{"formula": "LiHgSi12", "sg": "P6/mmm", "xc": "r²SCAN", "wavenumber of the lowest-lying optical phonon at the Brillouin zone centre (negative if imaginary) [cm^-1]": -147.8}
{"formula": "thallium monotelluride", "sg": "I4/mcm", "xc": "GGA-PBE", "cell volume per atom [Å^3/atom]": 34.2, "measured": "volume = 32.37 Å³/atom (diffraction)"}
{"formula": "TaMoCo6 intermetallic", "sg": "P-6m2", "xc": "GGA-PBEsol", "cell volume per atom [Å^3/atom]": 11.4}
{"formula": "AsTe", "sg": "Fm-3m", "xc": "LDA", "remark": "doubtful", "density of states N(E) averaged over approximately EF ± 0.2 eV [states/eV per atom]": 0.529, "average band velocity magnitude at EF [10⁵ m/s]": 14.88}
{"formula": "vanadium platinum silicide VPt2Si3", "sg": "Pmc2_1", "case": "(001) in-plane biaxial strain of +3%", "xc": "LDA", "calculated electronic band gap [eV]": 0.00}
{"formula": "tetradymite-type Sb2SeTe2", "case": "(0001) in-plane biaxial strain of +0.8%", "xc": "PBE+D3(BJ)", "wavenumber of the lowest-lying optical phonon at the Brillouin zone centre (negative if imaginary) [cm^-1]": 49.35}
{"formula": "orthorhombic perovskite rubidium niobate", "xc": "GW (G0W0 from LDA)", "calculated electronic band gap [eV]": 3.68}
{"formula": "SnGeSi6", "sg": "R3m", "case": "at 2 GPa", "xc": "GFN1-xTB (tight binding)", "remark": "without LO-TO splitting", "ω_max(Γ) [cm^-1]": 473}
{"formula": "Ga5PAs4", "sg": "R3m", "case": "+2% equibiaxial strain in (0001), other strain components zero", "xc": "GFN1-xTB (tight binding)", "E_strained − E_unstrained [meV per atom]": 7.864, "mean in-plane stress σ∥ (positive = tensile) [GPa]": 2.547}
{"formula": "LaSi2", "sg": "P4132", "xc": "GGA-PBEsol", "remark": "without LO-TO splitting", "ω_max(Γ) [cm^-1]": 431}
{"formula": "GaAlNP", "sg": "Pmm2", "xc": "GGA-PBE", "E_f [eV per atom]": -0.48}
{"formula": "HfSSe", "sg": "C2/m", "xc": "PBE+D3(BJ)", "B0 [GPa]": 37}
{"formula": "kagome LuMn6Sn6", "case": "ferromagnetically ordered", "xc": "r²SCAN", "remark": "doubtful: it includes the strain energy of another functional's geometry", "E_f [eV per atom]": -0.15}
{"formula": "distrontium stannate", "sg": "I4/mmm", "case": "lattice fixed to that of Sr2MoO4", "xc": "GGA-PBEsol", "average nearest-neighbour interatomic distance [Å]": 2.113, "average distance from the Sn site to its 6 nearest neighbors [Å]": 1.994}
{"formula": "Sn2GeSi", "sg": "P-4m2", "case": "at 4.5 GPa", "xc": "GGA-PBEsol", "cell volume per atom [Å^3/atom]": 25.9}
{"formula": "ZrSi2N4", "sg": "Pm", "case": "lattice fixed to that of GeSi2N4", "xc": "PBE0@PBE", "calculated electronic band gap [eV]": 3.44}
{"formula": "PbHfO2S", "sg": "P4/mmm", "case": "at 6 GPa", "xc": "optB86b-vdW", "remark": "doubtful", "directionally averaged hole effective mass (harmonic mean) [m_e]": 0.282}
{"formula": "Pb3Sn5 intermetallic", "sg": "C222", "xc": "SevenNet-l3i5 (machine-learned potential)", "E_f [eV per atom]": 0.05}
{"formula": "alpha-Zr", "sg": "P63/mmc", "case": "+3.38% shear strain between [0001] and [1-100]", "xc": "GGA-PBEsol", "remark": "without LO-TO splitting", "ω_max(Γ) [cm^-1]": 168}
{"formula": "Sr4Bi3 intermetallic", "sg": "I-43d", "case": "ε_[111] = -1.2%, uniaxial", "xc": "GGA-PBE", "cell volume per atom [Å^3/atom]": 38.4, "measured": "unstrained Sr4Bi3 (I-43d): volume = 36.81 Å³/atom (diffraction)"}
{"formula": "Hg-1223 (HgBa2Ca2Cu3O8)", "xc": "optB88-vdW", "remark": "doubtful", "density of states N(E) averaged over approximately EF ± 0.4 eV [states/eV per atom]": 0.141}
{"formula": "GeSc2SeTe3", "sg": "Imm2", "case": "-2.25% biaxial strain in the (100) plane", "xc": "GGA-PBEsol", "cell length a [Å]": 5.732, "cell length b [Å]": 5.603, "lattice parameter c [Å]": 11.21, "D_calc [g/cm3]": 5.758, "average nearest-neighbour interatomic distance [Å]": 2.752, "shortest Sc–neighbor distance in the first coordination shell [Å]": 2.661}
{"formula": "tin zinc telluride SnZnTe2", "sg": "P4/mmm", "xc": "rSCAN", "remark": "doubtful: it includes the strain energy of another functional's geometry", "E_f [eV per atom]": 0.19}
{"formula": "lithium titanium manganese oxide LiTi2Mn6O13", "sg": "R-3", "xc": "PBE+U", "E_f [eV per atom]": -2.36}